DFT results

At the r²SCANh level, Bi16Mg7PdO48 (Fmmm) shows a cell volume per atom of 12.7 Å^3/atom.
At the r²SCAN level, Al32C (Pm-3m) (spin polarisation off) shows a theoretical electronic band gap of 0.00 eV.
According to r²SCAN, Nb36Ga17C18As (P-6m2) has an E_form of -0.61 eV per atom.
According to r²SCAN, HoTiGe (P4/nmm) has an E_form of -0.81 eV per atom.
At the r²SCAN level, the Nb14S5 (100) surface (Pnma) shows a surface energy per unit area of 1.69 J m-2.
According to r²SCAN+rVV10, ThCr2Si2-type SrPd2Sb2 (I4/mmm) has a magnetic moment per atom of 0.00 μB per atom.
According to r²SCAN+rVV10, the Mg3Hg2Se5 (22-3) surface (C2) has a surface energy per unit area of 0.50 J m-2.
At the r²SCAN level, Ta2AlC MAX phase shows a r²SCAN adsorption energy of F of -1.991 eV.
At the r²SCAN level, a neutral S vacancy in Ag2ZnSnS4 (I-42m) (S-rich) shows an E_f of 1.54 eV.
At the r²SCAN+rVV10 level, Ba5Zn2 (C2/c) shows a mass per unit volume of 4.21 g/cm3, an E_hull (compound itself excluded from the hull) of 46 meV/atom, an E_coh per atom of 2.15 eV per atom and an electronic DOS g(EF) of 0.91 per eV per atom.
At the r²SCAN level, Nd2Ga2Se (R-3m) shows a mass per unit volume of 6.94 g/cm3, an E_hull (compound itself excluded from the hull) of -61 meV/atom and an electronic DOS g(EF) of 0.27 per eV per atom.
At the LDA level, the HoGeSi (151) surface (Cmcm) shows a surface energy per unit area of 1.18 J m-2.
According to r²SCAN, K2Pb2O3 (I2_13) has a cell volume per atom of 21.6 Å^3/atom. In experiments on it, the volume is 21.31 Å³/atom (diffraction).
According to r²SCAN+rVV10, Ac3InSe6 (Cmc2_1) has a mass per unit volume of 6.45 g/cm3, an E_hull (compound itself excluded from the hull) of 24 meV/atom and an E_coh per atom of 4.99 eV per atom.
According to HSE06, lanthanum heptatantalate (P-6c2) has a theoretical direct band gap of 4.75 eV, a theoretical Eg (with SOC) of 4.60 eV, a mass per unit volume of 8.44 g/cm3 and an E_hull (compound itself excluded from the hull) of -12 meV/atom.
According to HSE06+D3, GST-124 (R-3m) has a magnetic moment per atom of 0.00 μB per atom.